DFT results

When GaAlSb2 (P-4m2) is calculated with DFT (r2SCAN), the calculated E_gap is 0.8 eV.

We ran DFT (LDA) on the (001) facet of Rb2CaH4 (#139) (14.6 Å film) and found that its calculated E_gap is 2.8 eV.

When β-HGaO2 is calculated with HSE06@PBE, the calculated E_gap is 4.6 eV. Measurements on HGaO2 (α, Pnma) find an optical gap of 5.27 eV (direct allowed transition, sol-gel dip-coated film on quartz, UV-VIS absorption).

We ran DFT (LDA) on the (11-20) facet of InGaNAs (#156) (7.6 Å film) and found that its calculated E_gap is 0.5 eV.

When the (010) facet of ordered AlP0.75As0.25 (#8) (7.8 Å film) is calculated with hybrid DFT (HSE06), the calculated E_gap is 2.0 eV.

When 3R-MoSe2 (R3m) is calculated with DFT (LDA), the calculated E_gap is 0.7 eV. In experiments on MoSe2 (3-layer polytype, R3m), the optical gap is 1.51 eV (nanostructure, 2 layers, photoluminescence).

We ran DFT (PBEsol) on wurtzite aluminum phosphide and found that its calculated E_gap is 1.8 eV. In experiments on AlP (F-43m), the band gap is 2.52 eV.

We ran GLLB-SC on the (10-10) facet of 2H-zinc selenide (13.8 Å film) and found that its calculated E_gap is 2.8 eV. Experimentally, bulk ZnSe (wurtzite, P63mc) has a band gap of 2.8 eV (300 K, direct).